DFT results

Formula	Symmetry	System	Method	Remark	Result	experiment
HgZn2S3	I-4m2	-	PET-OMat-S (machine-learned potential)	-	elastic tensor component C44 36.68 GPa; isotropic Poisson ratio (VRH) 0.312; isotropic aggregate V_P 4.244 km s⁻¹; transverse elastic wave velocity in the polycrystal 2.220 km s⁻¹; θ_D from elastic constants 262.9 K	-
ordered CdSe0.25Te0.75	P-4m2, no. 115	-	PET-OMAD-S (machine-learned potential)	-	elastic tensor component C44 19.54 GPa; isotropic Poisson ratio (VRH) 0.353; isotropic aggregate V_P 3.228 km s⁻¹; transverse elastic wave velocity in the polycrystal 1.537 km s⁻¹; θ_D from elastic constants 161.1 K	-
rutile SnO2	P42/mnm	-	DFT-PBEsol	-	elastic tensor component C44 88.87 GPa; isotropic Poisson ratio (VRH) 0.301	C44 103.1 GPa (single crystal, 300 K), Poisson's ratio 0.29 (single crystal, Voigt-Reuss-Hill average of ultrasonic elastic constants)
hexagonal close-packed Mg	-	-	PET-OMAD-S (machine-learned potential)	-	elastic tensor component C44 18.27 GPa; isotropic Poisson ratio (VRH) 0.266; isotropic aggregate V_P 5.853 km s⁻¹; transverse elastic wave velocity in the polycrystal 3.303 km s⁻¹; θ_D from elastic constants 388.0 K	C44 16 GPa (hcp, 298 K), Poisson's ratio 0.29 (isotropic), longitudinal speed of sound 5.8 km/s, transverse speed of sound 3170 m/s, Debye temperature 410 K
rocksalt NbC	-	at a pressure of 6 GPa	DFT-PBEsol	-	elastic tensor component C44 186.3 GPa; isotropic Poisson ratio (VRH) 0.226; isotropic aggregate V_P 9.031 km s⁻¹; transverse elastic wave velocity in the polycrystal 5.376 km s⁻¹; θ_D from elastic constants 801.5 K	NbC (Fm-3m) at ambient pressure: Debye temperature 761 K (calorimetric, per gram-atom of alloy, low-temperature heat capacity); NbC (fcc, Fm-3m) at ambient pressure: Poisson's ratio 0.21; NbC (rock salt, Fm-3m) at ambient pressure: C44 150 GPa (single crystal)
TiMoC	P3m1, no. 156	-	DFT-r2SCAN	doubtful: the cell is unstable against strain in DFT	elastic tensor component C44 39.88 GPa; isotropic Poisson ratio (VRH) 0.368; isotropic aggregate V_P 6.824 km s⁻¹; transverse elastic wave velocity in the polycrystal 3.114 km s⁻¹; θ_D from elastic constants 449.7 K	-
scheelite-type BaMoO4	I41/a	-	PET-OMAD-S (machine-learned potential)	-	elastic tensor component C44 26.42 GPa; isotropic Poisson ratio (VRH) 0.323; isotropic aggregate V_P 4.281 km s⁻¹; transverse elastic wave velocity in the polycrystal 2.188 km s⁻¹; θ_D from elastic constants 286.9 K	Debye temperature 295 K (calorimetric, relaxation calorimetry at very low temperatures)
TiSiC2	R3m, no. 160	-	PET-OMat-S (machine-learned potential)	-	elastic tensor component C44 32.03 GPa; isotropic Poisson ratio (VRH) 0.325	-
GaBP2	P3m1, no. 156	-2% biaxial strain parallel to (0001)	DFT-PBEsol	-	elastic tensor component C44 66.15 GPa; strain energy 10.99 meV atom⁻¹; direction-averaged in-plane stress σ_ip (positive for tension) -5.348 GPa; isotropic Poisson ratio (VRH) 0.235; isotropic aggregate V_P 7.686 km s⁻¹; transverse elastic wave velocity in the polycrystal 4.522 km s⁻¹	-
ScCu2Al	Fm-3m	on the lattice of ScCu2Ga	DFT (LDA)	-	elastic tensor component C44 83.39 GPa; isotropic Poisson ratio (VRH) 0.307; isotropic aggregate V_P 6.021 km s⁻¹; transverse elastic wave velocity in the polycrystal 3.175 km s⁻¹; θ_D from elastic constants 441.5 K	-
VW3N4	P-6m2	-	PET-OMAD-S (machine-learned potential)	-	elastic tensor component C44 121.6 GPa; isotropic Poisson ratio (VRH) 0.311; isotropic aggregate V_P 6.269 km s⁻¹; transverse elastic wave velocity in the polycrystal 3.283 km s⁻¹; θ_D from elastic constants 512.6 K	-
PtCuAl3	P3m1	-	SevenNet-0 (machine-learned potential)	-	elastic tensor component C44 21.23 GPa; isotropic Poisson ratio (VRH) 0.398; isotropic aggregate V_P 4.747 km s⁻¹; transverse elastic wave velocity in the polycrystal 1.952 km s⁻¹; θ_D from elastic constants 262.6 K	-
Ni2ZrSi2	I4/mmm, no. 139	-	PET-OMAD-S (machine-learned potential)	-	elastic tensor component C44 89.98 GPa; isotropic Poisson ratio (VRH) 0.323; isotropic aggregate V_P 6.261 km s⁻¹; transverse elastic wave velocity in the polycrystal 3.199 km s⁻¹; θ_D from elastic constants 449.0 K	-
Zn3STe2	I-4m2, no. 119	-	Stillinger-Weber (force field)	-	elastic tensor component C44 32.08 GPa; isotropic Poisson ratio (VRH) 0.331; isotropic aggregate V_P 4.689 km s⁻¹; transverse elastic wave velocity in the polycrystal 2.358 km s⁻¹; θ_D from elastic constants 267.5 K	-
ilmenite-type MgSnO3	R-3	-	PET-OMAD-S (machine-learned potential)	-	elastic tensor component C44 70.87 GPa; isotropic Poisson ratio (VRH) 0.281; isotropic aggregate V_P 6.685 km s⁻¹; transverse elastic wave velocity in the polycrystal 3.691 km s⁻¹; θ_D from elastic constants 544.9 K	-
TiAgAl2	P4/mmm, no. 123	-	MACE-MPA-0 (machine-learned potential)	-	elastic tensor component C44 91.89 GPa; isotropic Poisson ratio (VRH) 0.254; isotropic aggregate V_P 6.226 km s⁻¹; transverse elastic wave velocity in the polycrystal 3.576 km s⁻¹; θ_D from elastic constants 470.1 K	-
KMgSb	P4/nmm, no. 129	-	PET-OMAD-S (machine-learned potential)	-	elastic tensor component C44 11.44 GPa; largest normal-mode wavenumber at the simulation cell's Brillouin-zone center 263.4 cm⁻¹; isotropic Poisson ratio (VRH) 0.240; isotropic aggregate V_P 3.583 km s⁻¹; transverse elastic wave velocity in the polycrystal 2.097 km s⁻¹; θ_D from elastic constants 220.2 K	-
AuAgZn2	Fm-3m, no. 225	-	DFT-PBEsol	-	elastic tensor component C44 64.45 GPa; isotropic Poisson ratio (VRH) 0.405	-
B2 LaCd	-	at a pressure of 3 GPa	DFT-PBEsol	-	elastic tensor component C44 41.98 GPa; isotropic Poisson ratio (VRH) 0.365	-
WRu2Al	Fm-3m, no. 225	-	DFT-PBEsol	-	elastic tensor component C44 127.7 GPa; isotropic Poisson ratio (VRH) 0.404	-
ZnSiN2	R-3m, no. 166	-	PET-OMat-S (machine-learned potential)	-	elastic tensor component C44 23.92 GPa; isotropic Poisson ratio (VRH) 0.343; isotropic aggregate V_P 7.519 km s⁻¹; transverse elastic wave velocity in the polycrystal 3.677 km s⁻¹; θ_D from elastic constants 595.7 K	-
InAl2Sb2As	I-4m2, no. 119	-	PET-OMat-S (machine-learned potential)	-	elastic tensor component C44 33.70 GPa; isotropic Poisson ratio (VRH) 0.276; empirically predicted hardness H_V 3.900 GPa; isotropic aggregate V_P 4.291 km s⁻¹; transverse elastic wave velocity in the polycrystal 2.385 km s⁻¹; θ_D from elastic constants 255.4 K	-
NiAs-type NiTe	-	-	PET-OMat-S (machine-learned potential)	-	elastic tensor component C44 31.93 GPa; isotropic Poisson ratio (VRH) 0.339; isotropic aggregate V_P 4.047 km s⁻¹; transverse elastic wave velocity in the polycrystal 1.997 km s⁻¹; θ_D from elastic constants 252.8 K	-
LiPd2Sn	Fm-3m, no. 225	-	DFT-PBEsol	-	elastic tensor component C44 63.22 GPa; isotropic Poisson ratio (VRH) 0.408	-